{"formula": "zincblende zinc selenide", "case": "-1% (111) biaxial strain", "xc": "DFT (PBE)", "calculated band gap [eV]": 1.17, "experiment": "unstrained ZnSe (F-43m): band gap = 2.67 eV (300 K, direct)"}
{"formula": "wurtzite indium nitride", "sg": "#186", "case": "[1-100] axis strained uniaxially by +1.5%", "xc": "hybrid DFT (HSE06)", "calculated band gap [eV]": 0.45, "experiment": "unstrained InN (P63mc): band gap = 0.7 eV (photoluminescence)"}
{"formula": "B6N5P", "sg": "#8", "case": "(001) plane strained biaxially by +2.4%, remaining dimensions unchanged", "xc": "GFN1-xTB (tight binding)", "calculated band gap [eV]": 4.06}
{"formula": "SnTe2", "case": "sheet", "xc": "DFT (r2SCAN)", "calculated band gap [eV]": 0.00}
{"formula": "GeSi11", "sg": "#25", "case": "[010] axis strained uniaxially by +2%", "xc": "hybrid DFT (HSE06)", "calculated band gap [eV]": 0.96}
{"formula": "LaBiFe2O6", "sg": "#155", "case": "FM", "xc": "DFT (PBEsol)", "calculated band gap [eV]": 0.00, "experiment": "LaBiFe2O6 (orthorhombic perovskite, Pnma): band gap = 2.17 eV (ceramic, UV-Vis-NIR diffuse reflectance)"}
{"formula": "SrPSe3", "sg": "#14", "case": "+1.5% (001) biaxial strain", "xc": "DFT (PBE)", "calculated band gap [eV]": 2.09}
{"formula": "zincblende cadmium sulphide", "sg": "#216", "case": "-0.75% (110) biaxial strain", "xc": "GW (G₀W₀@PBE)", "calculated band gap [eV]": 1.92, "experiment": "unstrained CdS (cubic, F-43m): band gap = 2.5 eV (direct)"}